According to DFT-LDA, CuIrSc (#63) has an average volume per atom of 15.2 Å³ per atom. At the r2SCAN meta-GGA level, K2LiI2Br (Immm) shows a calculated minimum direct band gap of 4.683 eV. According to HSE06+BSE, BaGe$_{2}$F$_{6}$ (#71) has a binding energy E$_{b}$ of the lowest-energy direct exciton of 1.048 eV, a photon energy of the first optically allowed exciton resonance of 4.024 eV and a 589 nm refractive index with excitonic contributions included of 1.876. According to PBEsol+SOC, ScHf3Zr2 (P-62m) has a mean density of states in a window of roughly ±0.2 eV centred on E$_{F}$ of 0.695 states/eV per atom. At the PET-OMat-S+D3(BJ) (machine-learned potential) level, MoMgN$_{2}$ (#194) shows an average volume per atom of 9.5 Å³ per atom. Measurements on it find a volume of 9.68 Å³/atom (298 K, diffraction). According to DFT (PBEsol), CuVN (#129) (P = 12 GPa) (remark: without LO-TO splitting) has a highest Γ-point phonon frequency of 633 cm⁻¹. According to r2SCAN meta-GGA, Al$_{3}$Cu$_{2}$PtIr$_{2}$ (#35) has a mean density of states in a window of roughly ±0.2 eV centred on E$_{F}$ of 0.317 states/eV per atom. According to M06-HF, SnCdS$_{2}$ (#12) (under biaxial strain of +2.4% in the (001) plane) has a calculated minimum direct band gap of 4.383 eV.